Computed values

Compound	Symmetry	System	Method	Remark	Result	experiment
Li2Ni3F8	No. 166	-	LDA+U	-	largest spin moment on one atom 1.734 μB	-
Ti2NiB2	Cmcm	-	GGA-PBE	-	largest spin moment on one atom 0.000 μB	-
ilmenite-type MnSnO3	-	-	LDA	-	largest spin moment on one atom 4.704 μB	-
EuSc2Se4	No. 62	-	PBE+U	-	largest spin moment on one atom 6.730 μB	-
MnPbO3	No. 160	lattice fixed to that of MnSnO3	r²SCAN	-	largest spin moment on one atom 2.790 μB	-
Gd2CuO4	No. 14	-	PBE+U	-	largest spin moment on one atom 6.840 μB	-
VSe	No. 63	under 8 GPa pressure	LDA	-	largest spin moment on one atom 2.232 μB	-
BaNiGeO4	P212121	-	PBE+U	-	largest spin moment on one atom 1.770 μB	-
EuSrAl2O5	No. 123	-	PBE+U	-	largest spin moment on one atom 6.660 μB	-
CaMnF4	No. 140	-2.4% (001) biaxial strain	GGA-PBE	-	largest spin moment on one atom 4.164 μB; energy relative to the unstrained cell 6.884 meV/atom; mean in-plane stress, positive in tension -3.578 GPa	-
CrVO4	No. 65	Cmmm symmetry prior to relaxation	HSE	-	largest spin moment on one atom 2.697 μB	CrVO4 (Cmcm): ordered moment = 2.1 μB (for Cr, 4.2 K)
Rb2K4MnBi5	No. 59	-	GGA-PBE	-	largest spin moment on one atom 4.000 μB	-
Rb3MnF6	No. 139	-	GGA-PBEsol	-	largest spin moment on one atom 3.627 μB	-
TaVO4	No. 14	-	GGA-PBEsol	doubtful	largest spin moment on one atom 1.736 μB	-
MnCoSb	No. 216	-	GGA-PBE	-	largest spin moment on one atom 3.460 μB	-
CaCrFeO4	No. 59	-	PBE+U	-	largest spin moment on one atom 4.250 μB	-
Cr2F3Cl3	-	sheet, +2.4% in-plane uniaxial strain perpendicular to the shortest lattice vector	GGA-PBE	-	largest spin moment on one atom 3.048 μB	-
CrNbO4	I-4m2	+1% biaxial strain in the (110) plane	r2SCAN+rVV10	-	largest spin moment on one atom 2.856 μB	-
LiFeHf2F11	C2/m	-	r²SCAN	-	largest spin moment on one atom 3.720 μB	-
KNaNiF4	No. 42	under 5 GPa pressure	r²SCAN	-	largest spin moment on one atom 1.698 μB	-
LaVSn2O7	Cmme	-	PBE+U	-	largest spin moment on one atom 1.880 μB	-
EuZn2CSe	P3m1	-2% biaxial strain in the (0001) plane	GGA-PBE	-	largest spin moment on one atom 6.564 μB; energy relative to the unstrained cell 6.484 meV/atom; mean in-plane stress, positive in tension -2.854 GPa	-
Sr2RuSnO6	No. 123	under 5 GPa pressure	HSE	-	largest spin moment on one atom 1.473 μB	-
MnTiO3	R3c	-	r²SCAN	-	largest spin moment on one atom 4.431 μB	ordered moment = 3.9 μB (for Mn, at 2 K, by neutron diffraction)
Be2Ti3FeC	No. 227	-	GGA-PBE	-	largest spin moment on one atom 0.590 μB	-
Co3N	P6322	-	HSE	-	largest spin moment on one atom 1.424 μB	-
Na3CdNi2F9	No. 123	-	r²SCAN	-	largest spin moment on one atom 1.770 μB	-
FeCo2Si	No. 225	-	LAK	-	largest spin moment on one atom 3.116 μB	ordered moment = 2.6 μB (L2_1 full Heusler, for Fe, 300 K, XMCD at L2)
Ta11V2Fe6Co7	No. 166	-	GGA-PBE	-	largest spin moment on one atom 1.450 μB	-
NaFeO2	No. 12	-	PBEsol+U	-	largest spin moment on one atom 4.168 μB	NaFeO2 (β, Pna21): ordered moment = 4.2 μB (for Fe, 290 K)
AlBiFe2O6	No. 146	lattice fixed to that of ScBiFe2O6	GGA-PBE	-	largest spin moment on one atom 3.576 μB	-
MnFeI4	-	sheet	HSE	not the ground state	largest spin moment on one atom 4.564 μB	-